DFT results

DFT (r2SCAN) run on MgZnIn4O8 (space group F-43m), F substituting for O (next to 3 In and 1 Zn), 12.5% F finished: a-axis lattice constant = 9.069 Å, average bond length at the dopant site (4 nearest neighbors) = 2.336 Å, change in average atomic volume = 4.113 %
DFT (r2SCAN) run on YSc2In2N5 (space group Imm2) finished: a-axis lattice constant = 3.285 Å, b-axis lattice constant = 4.681 Å, c = 16.34 Å
DFT-PBE run on ordered In₀.₆Al₀.₄N (space group R3m, rhombohedral), Pb atom occupying an In lattice site (site 2 of 3), 1 in 12 finished: a-axis lattice constant = 3.387 Å, c = 42.19 Å, average bond length at the dopant site (4 nearest neighbors) = 2.248 Å, change in average atomic volume = 1.194 %
DFT-PBEsol run on rock salt ZrN (space group Fm-3m, cubic), C atom occupying a N lattice site, 1 in 16 finished: a-axis lattice constant = 4.552 Å, average bond length at the dopant site (6 nearest neighbors) = 2.266 Å, change in average atomic volume = 0.515 %
DFT-PBEsol run on ordered In₀.₃₇₅Al₀.₆₂₅P (space group Cm, monoclinic), Ge atom occupying a P lattice site (site 8 of 8), 1 in 16 finished: a-axis lattice constant = 26.28 Å, b-axis lattice constant = 3.987 Å, c = 6.844 Å, average bond length at the dopant site (4 nearest neighbors) = 2.503 Å, change in average atomic volume = 0.831 %
DFT-PBEsol run on Hf3TiN2 (space group Amm2) finished: a-axis lattice constant = 3.180 Å, b-axis lattice constant = 7.514 Å, c = 7.231 Å, crystal density = 11.75 g cm⁻³, mean nearest-neighbour (NN) spacing = 2.152 Å, separation of the closest pair of atoms = 2.094 Å
DFT-PBE run on Sb₂Te₃, 2D slab finished: a-axis lattice constant = 4.294 Å, b-axis lattice constant = 10.78 Å, mean nearest-neighbour (NN) spacing = 2.928 Å, thickness d from the bottommost to the topmost atom = 6.506 Å, Sb–neighbour distance averaged over the 3 closest atoms = 2.962 Å
DFT-PBEsol run on TiSi (space group Cmmm) finished: a-axis lattice constant = 3.631 Å, b-axis lattice constant = 4.101 Å, c = 3.787 Å, crystal density = 4.474 g cm⁻³, mean nearest-neighbour (NN) spacing = 2.623 Å, separation of the closest pair of atoms = 2.623 Å [lab value: TiSi (orthorhombic, Pnma): density 4.34 g/cm³ (printed as specific gravity)]
DFT (r2SCAN) run on ordered Al₀.₂Ga₀.₈As (space group I-4, tetragonal) finished: a-axis lattice constant = 8.963 Å, c = 5.670 Å
DFT-PBEsol run on Al₆N₅P (space group P3m1, trigonal) finished: a-axis lattice constant = 3.204 Å, c = 15.87 Å
DFT (r2SCAN) run on GaAlPAs (space group Pmm2, orthorhombic) finished: a-axis lattice constant = 3.939 Å, b-axis lattice constant = 3.939 Å, c = 16.67 Å
DFT-PBE run on YNi₂Si₂ (space group I4/mmm, tetragonal), Ag atom occupying a Ni lattice site, 1 in 10 finished: a-axis lattice constant = 3.999 Å, c = 9.628 Å, average bond length at the dopant site (4 nearest neighbors) = 2.474 Å, change in average atomic volume = 2.265 %
DFT-PBE run on Ni3Fe (space group I4/mmm) finished: a-axis lattice constant = 3.543 Å, c = 7.083 Å
DFT-PBEsol run on Ti3Nb2N5 (space group C2/m), C substituting for N (site 3 of 3), 1 in 15 finished: a-axis lattice constant = 10.10 Å, b-axis lattice constant = 3.019 Å, c = 7.410 Å, average bond length at the dopant site (6 nearest neighbors) = 2.122 Å, change in average atomic volume = 0.379 %
DFT (r2SCAN) run on chalcopyrite MgSiN2 (space group I-42d), Ga substituting for Mg, 1 in 10 finished: a-axis lattice constant = 4.547 Å, c = 8.131 Å, average bond length at the dopant site (4 nearest neighbors) = 2.013 Å, change in average atomic volume = -0.327 %
DFT-PBEsol run on ScAlO₃ (space group R3c, rhombohedral), Hf atom occupying a Sc lattice site, 1 in 8 finished: a-axis lattice constant = 5.079 Å, c = 13.18 Å, average bond length at the dopant site (6 nearest neighbors) = 2.103 Å, change in average atomic volume = 0.690 %
DFT-PBE run on Zr₆CN₃ (space group R3, rhombohedral), S atom occupying a N lattice site (site 1 of 3), 1 in 9 finished: a-axis lattice constant = 5.734 Å, c = 15.98 Å, average bond length at the dopant site (6 nearest neighbors) = 2.471 Å, change in average atomic volume = 2.753 %
PBE+D3(BJ) run on W4SSe7 (space group Pm) finished: a-axis lattice constant = 5.652 Å, b-axis lattice constant = 3.264 Å, c = 12.73 Å, conventional unit cell angle β = 90.01 °
r²SCAN+D3(BJ) run on Mo2S3Te (space group P3m1) finished: a-axis lattice constant = 3.254 Å, c = 12.74 Å
DFT (LDA) run on HfN (space group Fm-3m, cubic), Ti atom occupying a Hf lattice site, 1 in 16 finished: a-axis lattice constant = 4.433 Å, average bond length at the dopant site (6 nearest neighbors) = 2.202 Å, change in average atomic volume = -0.875 %
DFT-PBEsol run on TaNbC, film with its surfaces parallel to the (11-20) planes, about 9 Å thick finished: a-axis lattice constant = 4.937 Å, b-axis lattice constant = 5.374 Å, mean nearest-neighbour (NN) spacing = 2.122 Å, thickness d from the bottommost to the topmost atom = 7.612 Å
DFT-PBE run on TaNbO₅ (space group P1, triclinic), Mo atom occupying a Nb lattice site, 1 in 4 finished: a-axis lattice constant = 3.869 Å, b-axis lattice constant = 3.953 Å, c = 6.770 Å, average bond length at the dopant site (6 nearest neighbors) = 1.988 Å, change in average atomic volume = -0.289 %
DFT (r2SCAN) run on Ti3N2O3 (space group Cm), Nb substituting for Ti (site 5 of 6), 16.7% Nb finished: a-axis lattice constant = 9.684 Å, b-axis lattice constant = 3.886 Å, c = 9.935 Å, average bond length at the dopant site (6 nearest neighbors) = 2.040 Å, change in average atomic volume = 2.151 %
DFT-PBEsol run on NbP (space group I41md) finished: a-axis lattice constant = 3.319 Å, c = 11.28 Å, crystal density = 6.621 g cm⁻³, mean nearest-neighbour (NN) spacing = 2.517 Å, separation of the closest pair of atoms = 2.517 Å [lab value: a = 3.331, c = 11.365 Å, density 6.5 g/cm³ (tetragonal, 298 K)]